Calculated properties

tetragonal Pt$_{5}$AuP (space group #123); PET-OMat-S (machine-learned potential); elastic constant C$_{44}$ 33.34 GPa; Poisson's ratio (Voigt–Reuss–Hill average) 0.407; longitudinal wave speed c$_{L}$ in a polycrystal 3.794 km s⁻¹; v$_{t}$ (polycrystal) 1.499 km s⁻¹; Debye temperature from elastic constants 201.2 K
rhombohedral CdS (cadmium(II) sulfide) (space group #160), -3% uniaxial strain along [1-100]; DFT (r2SCAN); volume 25.2 Å³ per atom [expt.: unstrained CdS (F-43m): volume 24.81 Å³/atom (diffraction)]
monoclinic In$_{2}$Hf$_{2}$O$_{7}$ (space group #12), on the lattice of Ga2Hf2O7; hybrid DFT (HSE06) (remark: doubtful); m$_{h}$* (harmonic average over directions) 1.807 mₑ
orthorhombic MgZn$_{4}$O$_{5}$ (space group #71); DFT (PBEsol) (remark: doubtful); m$_{h}$* (harmonic average over directions) 1.013 mₑ
trigonal MgLaNi$_{2}$P$_{2}$ (space group #164); DFT (PBEsol); incompressibility 124 GPa
4H-Ag (space group P63/mmc), -3% uniaxial strain along [0001]; HSE12s; theoretical band-gap energy 0.00 eV [expt.: unstrained Ag (phase not stated): band gap 0 eV (a metal, no gap)]
cubic YAgCuIn (space group #216); DFT (r2SCAN); incompressibility 90 GPa
cubic KNbO$_{3}$ (potassium niobium oxide) (space group #221), -0.5% uniaxial strain along [001]; r2SCAN+D3(BJ)-ATM; strain energy 0.410 meV per atom; uniaxial stress (tension positive) -2.084 GPa
orthorhombic MgIn$_{2}$ZnSn$_{2}$ (space group #72); r2SCAN+D3(BJ); theoretical band-gap energy 0.00 eV
cubic SrGeCl$_{6}$ (space group #225); DFT (PBEsol); volume 34.0 Å³ per atom
tetragonal MnPt$_{4}$Pd$_{3}$ (space group #139); DFT (PBEsol); volume 14.6 Å³ per atom
triclinic KRbSe$_{2}$O$_{8}$F$_{2}$ (space group #1), -3% biaxial strain in the (010) plane; DFT (r2SCAN); largest Rb–ligand distance in the first coordination shell 3.112 Å; strain component in the direction normal to (010) 3.046 %
Ba3FeSn2O9 (space group P-3m1), +1.6% uniaxial strain along [11-20], other dimensions held; DFT (PBEsol); DOS within ~0.4 eV of E$_{F}$ 0.155 states/eV per atom; spin polarisation of the electronic states near the Fermi level 22.21 %; highest spin magnetic moment among all atomic sites 3.174 μB; strain energy 2.469 meV per atom; uniaxial stress (tension positive) 4.045 GPa
Zr6AuBi2 (space group P-62m); vdW-DF-cx (remark: without LO-TO splitting); highest phonon wavenumber at q = 0 (without LO–TO splitting) 206 cm-1
CaRuFeP2 (space group I-4m2); DFT (PBEsol); volume 14.8 Å³ per atom
TaNbC2 (space group C2/m); DFT (r2SCAN); volume 11.2 Å³ per atom
CoB (space group P-6m2), on the lattice of RuB; SCAN; DOS within ~0.2 eV of E$_{F}$ 0.487 states/eV per atom; ⟨v$_{F}$⟩ 4.632 10⁵ m/s; spin polarisation of the electronic states near the Fermi level -18.82 %; highest spin magnetic moment among all atomic sites 1.181 μB
orthorhombic ScAl$_{3}$N$_{4}$ (space group #38), C2 order; PET-MAD-S 1.6 (machine-learned potential); volume 11.4 Å³ per atom
tetragonal MgB$_{2}$Te$_{4}$ (space group #87); SevenNet-l3i5 (machine-learned potential); elastic constant C$_{44}$ 10.33 GPa; Poisson's ratio (Voigt–Reuss–Hill average) 0.285; longitudinal wave speed c$_{L}$ in a polycrystal 3.026 km s⁻¹; v$_{t}$ (polycrystal) 1.659 km s⁻¹; Debye temperature from elastic constants 181.4 K
rhombohedral CdHg$_{3}$ZnTe$_{5}$ (space group #160); hybrid DFT (HSE06) (remark: doubtful: it includes the strain energy of another functional's geometry); enthalpy of formation -0.39 eV per atom
trigonal BaZn$_{2}$P$_{2}$ (space group #164); DFT (PBEsol); isotropic shear modulus μ (Hill approximation) 40.75 GPa; polycrystalline Young's modulus (Hill) 101.6 GPa; elastic constant C$_{11}$ 130.2 GPa; elastic constant C$_{12}$ 29.89 GPa; elastic constant C$_{13}$ 36.03 GPa
monoclinic Au$_{3}$AlSbP (space group #11); DFT (PBEsol); DOS within ~0.4 eV of E$_{F}$ 0.362 states/eV per atom
orthorhombic Pb$_{3}$STe$_{2}$ (space group #71), -1.5% biaxial strain in the (010) plane; hybrid DFT (HSE06); length of lattice vector a 4.390 Å; lattice parameter b 6.392 Å; lattice parameter c 13.24 Å; calculated density 8.122 g/cm^3; average nearest-neighbour interatomic distance 3.066 Å; distance from lead to the closest atom in its first coordination shell 2.957 Å
hexagonal InAs (indium(III) arsenide) (space group #187); RPA@r2SCAN; enthalpy of formation 0.28 eV per atom [expt.: InAs (F-43m): formation enthalpy -57.8 kJ/mol]
rhombohedral P (phosphorus) (space group #166), started as R-3m; r2SCAN+D4; volume 18.1 Å³ per atom [expt.: P (Cmce): volume 19.03 Å³/atom (293 K, diffraction)]
tetragonal In$_{2}$BiSe (space group #123); HISS; DOS within ~0.2 eV of E$_{F}$ 0.289 states/eV per atom; ⟨v$_{F}$⟩ 11.18 10⁵ m/s
tetragonal Ti$_{2}$WFe$_{3}$ (space group #123); MACE-MPA-0 (machine-learned potential); volume 13.1 Å³ per atom
TiCo2Al2 (space group R3m), -2% uniaxial strain along [0001]; DFT (r2SCAN); DOS within ~0.2 eV of E$_{F}$ 0.840 states/eV per atom; spin polarisation of the electronic states near the Fermi level -35.43 %; highest spin magnetic moment among all atomic sites 1.026 μB
trigonal NbV$_{2}$S$_{5}$Se (space group #156); r2SCAN+rVV10; DOS within ~0.2 eV of E$_{F}$ 0.488 states/eV per atom; spin polarisation of the electronic states near the Fermi level 63.12 %; highest spin magnetic moment among all atomic sites 1.241 μB
monoclinic Fe$_{2}$Co$_{7}$Pd$_{3}$ (space group #8); DFT (PBEsol); volume 11.8 Å³ per atom
monoclinic CsBe$_{2}$I$_{5}$ (space group #5); PET-OMat-S (machine-learned potential); incompressibility 7 GPa
L10 VRh; hybrid DFT (HSE06); DOS within ~0.2 eV of E$_{F}$ 0.774 states/eV per atom; ⟨v$_{F}$⟩ 5.996 10⁵ m/s